DFT results

At the HSE06 level, Li4WO5 in P-1 shows a calculated least direct gap of 5.20 eV, a calculated band gap with spin-orbit coupling of 5.11 eV, a density of 5.46 g/cm³ and an energy above competing phases of -29 meV/atom. Experiment gives it a band gap of 4.12 eV (powder, UV-Vis diffuse reflectance) and an optical gap of 4.12 eV (powder, absorption onset in UV-Vis diffuse reflectance).
At the HSE06 level, SnHgK2Te4 in No. 121 shows a calculated least direct gap of 1.46 eV and a calculated band gap with spin-orbit coupling of 1.03 eV.
According to r²SCAN, PtBa2Te in No. 225 has a calculated least direct gap of 1.39 eV.
At the HSE06 level, ferroelectric LiNbO3 in R3c shows a calculated least direct gap of 5.11 eV. In experiments on LiNbO3 (R3c), the smallest direct gap is 3.8 eV (single crystal, optical absorption).
At the HSE06 level, CdKBr3 in No. 15 shows a calculated least direct gap of 2.75 eV.
According to HSE06, LaLuO3 in Pnma has a calculated least direct gap of 6.36 eV, a density of 8.20 g/cm³ and an energy above competing phases of 9 meV/atom. Experimentally, LaLuO3 (Pnma) has an optical gap of 5.6 eV (at an unstated temperature, on a single crystal).
At the HSE06 level, SnCdCu2Te2Se2 in No. 5 shows a calculated least direct gap of 0.69 eV and a calculated band gap with spin-orbit coupling of 0.55 eV.
According to HSE06, strontium metasilicate (SrSiO3) in No. 221 has a calculated least direct gap of 5.53 eV, a calculated band gap with spin-orbit coupling of 4.84 eV, a density of 5.60 g/cm³ and an energy above competing phases of 311 meV/atom. Experiment gives SrSiO3 (monoclinic, C2/c) a density of 3.65 g/cm³.
At the r²SCAN level, La4SrBaO8 in No. 26 shows a calculated least direct gap of 3.72 eV.
At the HSE06 level, Sc2GeTe4 in No. 166 shows a calculated least direct gap of 1.44 eV and a calculated band gap with spin-orbit coupling of 0.96 eV.
According to HSE06, AlCd2AgS4 in No. 121 has a calculated least direct gap of 2.49 eV, a calculated band gap with spin-orbit coupling of 2.46 eV, a density of 4.32 g/cm³ and an energy above competing phases of 0 meV/atom.
At the HSE06 level, Ag2CdSiO4 in I-4 shows a calculated least direct gap of 2.19 eV, a calculated band gap with spin-orbit coupling of 1.23 eV, a density of 6.44 g/cm³ and an energy above competing phases of 78 meV/atom.
At the HSE06 level, Sc3Ga5O12 in Ia-3d shows a calculated least direct gap of 5.45 eV, a density of 5.26 g/cm³ and an energy above competing phases of 58 meV/atom.
At the HSE06 level, Mn7Si3O14 in No. 4 shows a calculated least direct gap of 2.20 eV.
At the HSE06 level, nickel metasilicate (NiSiO3) in No. 15 shows a calculated least direct gap of 4.93 eV.
According to HSE06, Sn5Ti3Zr2O15 in No. 25 has a calculated least direct gap of 2.48 eV and a calculated band gap with spin-orbit coupling of 2.25 eV.
At the HSE06 level, monoclinic strontium aluminosilicate in No. 15 shows a calculated least direct gap of 6.55 eV.
At the HSE06 level, Pb3TiO5 in P4mm shows a calculated least direct gap of 2.51 eV, a calculated band gap with spin-orbit coupling of 2.06 eV, a density of 7.83 g/cm³ and an energy above competing phases of 99 meV/atom.
According to r2SCANh, Zn5Rb2As4 in No. 63 has a calculated least direct gap of 1.50 eV, a calculated band gap with spin-orbit coupling of 0.98 eV, a density of 5.47 g/cm³ and an energy above competing phases of 4 meV/atom.
At the HSE06 level, beta-germanium diselenide in No. 14 shows a calculated least direct gap of 2.44 eV and a calculated band gap with spin-orbit coupling of 2.37 eV. In experiments on it, the band gap is 2.5 eV (crystalline) and the band gap is 2.74 eV (at an unstated temperature).
At the r²SCAN level, tricalcium silicate (Ca3SiO5) in No. 186 shows a calculated least direct gap of 3.38 eV.
At the HSE06 level, BiRuTe in P21/c shows a calculated least direct gap of 1.04 eV and a calculated band gap with spin-orbit coupling of 0.76 eV.
According to HSE06, CuSm2RbSe4 in No. 63 (remark: 4f levels left out) has a calculated least direct gap of 1.80 eV and a calculated band gap with spin-orbit coupling of 1.60 eV.
At the HSE06 level, Ag3AsSe4 in No. 31 shows a calculated least direct gap of 0.89 eV and a calculated band gap with spin-orbit coupling of 0.85 eV.
According to HSE06, potassium erbium tungstate (KErW2O8) in No. 15 (remark: 4f levels left out) has a calculated least direct gap of 5.08 eV.
At the HSE06 level, LaPa2O6 in P-3m1 shows a calculated least direct gap of 0.97 eV, a density of 9.22 g/cm³ and an energy above competing phases of 19 meV/atom.
According to HSE06, Sr2BaO3 in No. 164 has a calculated least direct gap of 4.15 eV and a calculated band gap with spin-orbit coupling of 4.10 eV.
According to r2SCANh, Cd2Ge2Sb3P in No. 5 has a calculated least direct gap of 0.50 eV, a density of 5.53 g/cm³ and an energy above competing phases of 50 meV/atom.
At the r2SCANh level, Ca3AlAs3 in Pnma shows a calculated least direct gap of 1.52 eV, a calculated band gap with spin-orbit coupling of 1.44 eV, a density of 3.60 g/cm³ and an energy above competing phases of -32 meV/atom.
According to HSE06, ZnCd4S5 in No. 160 has a calculated least direct gap of 2.19 eV, a calculated band gap with spin-orbit coupling of 2.16 eV, a density of 4.60 g/cm³ and an energy above competing phases of 21 meV/atom.
According to r2SCANh, SnHgCu2SeS3 in No. 8 has a calculated least direct gap of 0.54 eV, a density of 5.85 g/cm³ and an energy above competing phases of 7 meV/atom.
According to HSE06, AuZn2BS4 in No. 121 has a calculated least direct gap of 2.79 eV, a calculated band gap with spin-orbit coupling of 2.30 eV, a density of 5.42 g/cm³ and an energy above competing phases of 88 meV/atom.